DFT results

At the PBE level, MgZn4S5 in R3m shows a harmonic mean of the directional hole effective masses of 0.474 m_0.
According to PBEsol, monoclinic PtHgO2 in P2_1/c (ε_[010] = -1%, uniaxial) has a strain-induced change in total energy of 0.214 meV per atom and a uniaxial stress (+ tensile, − compressive) of -0.355 GPa.
When AlSb (F-43m) is measured, the shear modulus is 31.1 GPa (zincblende, isotropic polycrystal average), the Young's modulus is 79.4 GPa (zincblende, isotropic polycrystal average), the C11 is 89.39 GPa (sphalerite, 300 K, ultrasonic wave propagation), the C12 is 44.3 GPa (300 K) and the C44 is 40.76 GPa (zinc blende, 300 K). According to LDA, B3 aluminum antimonide has a G_Hill of 30.18 GPa, a Hill-averaged Young's modulus of 76.92 GPa, a single-crystal elastic constant C11 of 84.79 GPa, a single-crystal elastic constant C12 of 42.82 GPa and a single-crystal elastic constant C44 of 38.50 GPa.
According to PBE, tetragonal CsYTi2O6 in P4/mmm has a harmonic mean of the directional hole effective masses of 1.544 m_0.
According to rev-vdW-DF2, orthorhombic lead scandium tantalate (Pb2ScTaO6) in Pmm2 has a conduction-band effective mass of 0.33 m_0.
At the MS2 level, orthorhombic Ga3AlAs4 in Pmm2 (-2% isotropic strain within the (100) plane) (remark: doubtful) shows a conduction-band effective mass of 0.16 m_0.
According to PBEsol, trigonal La2Au2MgSn in P3m1 (cell parameters taken from Y2Au2MgSn) has a computed VBM–CBM gap of 0.00 eV.
According to PBEsol, tetragonal Li2SrGa2 in I4/mmm (remark: doubtful) has a shortest center-to-vertex distance in the Ga coordination polyhedron of 2.410 Å.
According to PET-MAD-S 1.6+D3(BJ) (machine-learned potential), trigonal In5AlAs6 in P3m1 (-0.75% isotropic strain within the (0001) plane) has a strain-induced change in total energy of 1.212 meV per atom and an average in-plane stress (tensile positive) of -0.949 GPa.
According to LDA, omeiite (OsAs2) in Pnnm has a bulk elastic modulus of 192 GPa.
At the r2SCANh level, a freestanding sheet of Zr2Se3S3 shows a computed direct band gap of 1.492 eV.
According to PBEsol, rhombohedral Sn2Si2CGe3 in R3m (at 1 GPa) has a volume of 21.5 A^3/atom.
At the r2SCAN level, tetragonal YSbO4 in I4_1/amd shows a harmonic mean of the directional hole effective masses of 1.800 m_0.
At the PET-OMAD-S (machine-learned potential) level, monoclinic ZrTiSn2S8 in C2/m (-2.4% isotropic strain within the (001) plane) shows a strain-induced change in total energy of 8.193 meV per atom and an average in-plane stress (tensile positive) of -2.646 GPa.
According to PET-OMat-S (machine-learned potential), orthorhombic AgTaNbMo3 in Cmm2 (remark: without LO-TO splitting) has a top zone-centre optical mode of 228 cm^-1.
At the AM05 level, tetragonal Ba4BiSb in I4mm (-2% isotropic strain within the (001) plane) shows a computed VBM–CBM gap of 0.00 eV.
At the PBE level, trigonal CdZnO2 in P3m1 (remark: without LO-TO splitting) shows a top zone-centre optical mode of 522 cm^-1.
At the PBE level, orthorhombic WGa2B2 in Imm2 (-0.8% isotropic strain within the (100) plane) shows a volume of 12.7 A^3/atom.
In the lab, unstrained PtGe (Pnma) shows a volume of 16.14 Å³/atom (diffraction). At the r2SCAN level, orthorhombic platinum monogermanide (-0.8% isotropic strain within the (001) plane) shows a volume of 16.3 A^3/atom.
Measurements on HfO2 (phase not stated) find a band gap of 6.0 eV (gate dielectric). At the HSE06@PBE level, tetragonal hafnium oxide shows a computed VBM–CBM gap of 6.45 eV.
At the PET-OMat-S (machine-learned potential) level, hexagonal RePd9 in P-6m2 shows a single-crystal elastic constant C44 of 32.72 GPa.
According to PBEsol, monoclinic GeSiO4 in P2 (cell parameters taken from SnSiO4) has a ⟨dNN⟩ of 1.666 Å and an avg. 1NN shell distance (Ge site) of 1.921 Å.
According to PET-OMAD-S (machine-learned potential), antifluorite potassium oxide (ε_[111] = -1.6%, uniaxial) has a strain-induced change in total energy of 0.385 meV per atom and a uniaxial stress (+ tensile, − compressive) of -0.356 GPa.
At the r2SCAN level, tetragonal Ba4PbHf5O15 in P4/mmm (cell parameters taken from Ba4PbTi5O15) shows a conduction-band effective mass of 0.47 m_0.
In experiments on AlP (F-43m), the band gap is 2.45 eV (300 K). At the GW (G₀W₀@PBE) level, zinc-blende AlP in F-43m shows a computed VBM–CBM gap of 2.41 eV.
At the GFN1-xTB (tight binding) level, tetragonal Al4P2AsSb in P-42m shows a lowest optical-branch frequency at the BZ center (negative for an imaginary mode) of 51.23 cm^-1.
According to PET-OMat-S (machine-learned potential), CdInAlO4 in Imma (+2.4% biaxial strain in the (001) plane) has a strain-induced change in total energy of 6.473 meV per atom and an average in-plane stress (tensile positive) of 3.345 GPa.
According to PBE, RuIrNi in P3m1 (remark: doubtful) has a total magnetic moment per atom of 0.08 Bohr magnetons per atom.
According to PBE, rhombohedral GeSi13 in R3m (ε_[1-100] = -3%, uniaxial) has a mean ε_trans of 0.633 %.
According to PBE, tetragonal TbFe4C4 in P4_2/nmc has a cell length a of 4.864 Å and a lattice parameter c of 6.922 Å.
At the HSE06@PBE level, a freestanding sheet of Zn2PBr (+1.5% uniaxial strain along the shortest lattice vector, other dimensions fixed) shows a computed direct band gap of 1.201 eV.
At the SCAN level, hexagonal Ti3Co3Ge2Si in P-6 (+2% isotropic strain within the (0001) plane) shows a DOS within ~0.2 eV of EF of 0.810 states/eV per atom.